Computed values

Rh2CuSi in P4/mmm
functional: MACE-MPA-0 (machine-learned potential)
bulk modulus: 205 GPa

Pt2CdZn in Pmmm
functional: PBEsol
bulk modulus: 181 GPa

Mg6CuZn intermetallic in #139
functional: PET-OMat-S (machine-learned potential)
bulk modulus: 41 GPa

KBeSb in P63/mmc
functional: PBEsol
bulk modulus: 34 GPa

rubidium silver antimonide Rb3Ag3Sb2 in #166
functional: PBEsol
bulk modulus: 20 GPa

indium aluminum bismuth antimonide In4AlBi3Sb2 in #5
functional: SevenNet-0 (machine-learned potential)
bulk modulus: 33 GPa

Pd2NiGa in P4/mmm
functional: PET-OMat-S (machine-learned potential)
bulk modulus: 162 GPa

nickel cobalt germanide NiCo2Ge2 in #156
functional: PET-OMat-S (machine-learned potential)
bulk modulus: 166 GPa

calcium palladium zinc phosphide Ca2PdZnP2 in #187
functional: MACE-MPA-0 (machine-learned potential)
bulk modulus: 58 GPa

AgSb3S6 in #12
functional: LDA
bulk modulus: 54 GPa

KSbSe2 in #166
functional: PBEsol
bulk modulus: 37 GPa

Sr2ZnO2Cl2 in I4/mmm
functional: HISS
bulk modulus: 64 GPa

BaAl4Ge2Si in P4/mmm
functional: SevenNet-l3i5 (machine-learned potential)
remark: doubtful: it relaxed to a cell whose proportions differ from the given one's by over 8%
bulk modulus: 37 GPa

In2BSb3 in #156
functional: PET-MAD-S 1.6+D3(BJ) (machine-learned potential)
bulk modulus: 51 GPa

sodium lithium copper sulfide Na3LiCu4S4 in #12
functional: PET-OMat-S+D3(BJ) (machine-learned potential)
bulk modulus: 55 GPa

lanthanum cobalt rhodium silicide La2CoRhSi6 in #38
functional: PBEsol
bulk modulus: 126 GPa

SnSc6Si2Te3 in #12
functional: PET-OMAD-S (machine-learned potential)
bulk modulus: 67 GPa

Ga2Al3Bi5 in I-4m2
functional: LDA
bulk modulus: 47 GPa

ZrGe3Si2N8 in #166
functional: PET-OMat-S (machine-learned potential)
bulk modulus: 216 GPa

Ni2Sn3 in P63/mmc
functional: r2SCAN
bulk modulus: 107 GPa

rubidium copper oxide RbCu3O2 in #164
functional: MACE-MPA-0 (machine-learned potential)
bulk modulus: 27 GPa

strontium calcium titanium fluoride SrCaTi2F10 in #5
functional: SevenNet-0+D3(BJ) (machine-learned potential)
bulk modulus: 64 GPa

VNi2Ag intermetallic in #123
functional: PBEsol
bulk modulus: 184 GPa

mercuric fluoride in #225
functional: PBEsol
bulk modulus: 101 GPa
experiment: bulk modulus = 94.4 GPa (powder, high-pressure X-ray diffraction)